Formula & Symmetry & Case & Theory & Remark & Result & measured \\
\hline
Al3P2As & Imm2 & -0.75% uniaxial strain along [001] & GW (G0W0@PBE) & - & calculated minimum direct band gap 2.313 eV & - \\
MoSTe & R3m & at 4 GPa & PBE+D2 & doubtful: the gap is so narrow that the bands may be inverted & electron effective mass m* 0.56 m_e & - \\
Ga4AlN5 & I-4m2 & - & DFT-PBE & - & unit-cell parameter a 3.198 angstrom; unit cell dimension c 22.56 angstrom; density 5.411 g/cm3; average nearest-neighbour interatomic distance 1.950 angstrom; distance from nitrogen to the closest atom in its first coordination shell 1.913 angstrom; longest center-to-vertex distance in the N coordination polyhedron 1.973 angstrom & - \\
PdTi austenite & - & - & PW91 & - & DOS near EF (about ±0.2 eV) 1.561 states/eV per atom; mean Fermi speed 3.546 10⁵ m/s & - \\
NiAgK2F6 & Fm-3m & - & PBE+U & - & formation enthalpy -2.38 eV per atom & - \\
Bi2RuFeO6 & R3 & - & SevenNet-l3i5 (machine-learned potential) & - & lowest zone-centre optic mode frequency (negative when imaginary) 77.38 cm^-1 & - \\
TiBiO3 & P4mm & - & DFT-PBEsol & - & mean atomic volume 12.5 Å^3/atom & - \\
LiNa4Br5 & I4/mmm & - & PET-MAD-S 1.6 (machine-learned potential) & - & bulk modulus B0 23 GPa & - \\
MoWS4 & - & atomically thin sheet & BLYP & - & CBM depth below vacuum 3.71 eV & - \\
HfZrSe10 & - & sheet & DFT-PBEsol & - & work function 4.90 eV & - \\
Al4P3As & Pm & - & DFT-PBEsol & - & hole effective mass (harmonic mean over directions) 0.385 m_e; arithmetic mean of the Voigt and Reuss shear moduli 42.48 GPa; Young's modulus (Voigt–Reuss–Hill average) 108.9 GPa; Poisson's ratio νH in the Hill approximation 0.281; theoretical Vickers hardness (Hv, empirical model) 6.414 GPa & - \\
NiTiSi2 & P4/mmm & - & DFT-PBEsol & - & bulk modulus B0 170 GPa & - \\
Al2YScO6 & P-3m1 & - & DFT (LDA) & - & electron effective mass m* 0.44 m_e & - \\
VTaO5 & Pm & - & DFT-r2SCAN & doubtful & electron effective mass m* 1.06 m_e & - \\
PdBa4O6 & R-3c & +2.4% biaxial strain in the (10-10) plane & DFT-r2SCAN & - & calculated minimum direct band gap 1.597 eV & - \\
NbYO4 & P2/c & +2% biaxial strain in the (010) plane & HSE06@PBE & - & calculated minimum direct band gap 5.754 eV & unstrained NbYO4 (C2/c): band gap 4.1 eV (powder, absorption edge and luminescence excitation) \\
CdMg2PAs & P3m1 & on the lattice of Mg2ZnPAs & DFT-PBE & - & lowest zone-centre optic mode frequency (negative when imaginary) 119.8 cm^-1 & - \\
VWS2Se2 & P3m1 & - & PBE+D3(BJ) & - & magnetization M 0.13 μ_B/atom & - \\
Sn4S5Se3 & P3m1 & - & DFT (LDA) & doubtful: it includes the strain energy of another functional's geometry & formation enthalpy -0.43 eV per atom & - \\
Al2NiCo & Pm & - & DFT-PBE & - & DOS near EF (about ±0.2 eV) 0.636 states/eV per atom; spin polarization near the Fermi level -13.89 %; largest on-site spin moment 0.518 Bohr magnetons & - \\
SnPbLa2O6 & R-3 & - & MACE-MPA-0+D3(BJ) (machine-learned potential) & - & lowest zone-centre optic mode frequency (negative when imaginary) 71.80 cm^-1 & - \\
InGa3As4 & P-43m & - & GFN1-xTB (tight binding) & - & arithmetic mean of the Voigt and Reuss shear moduli 24.68 GPa; Young's modulus (Voigt–Reuss–Hill average) 65.20 GPa; C11 83.65 GPa; C12 49.06 GPa; C44 31.33 GPa; Poisson's ratio νH in the Hill approximation 0.321 & - \\
alpha-Fe & - & +2.25% uniaxial strain along [110], other dimensions held & SCAN & - & calculated band gap 0.00 eV & unstrained Fe (Im-3m): band gap 0 eV (a metal, no gap) \\
Al3CuLa & I4mm & - & AM05 & - & calculated band gap 0.00 eV & - \\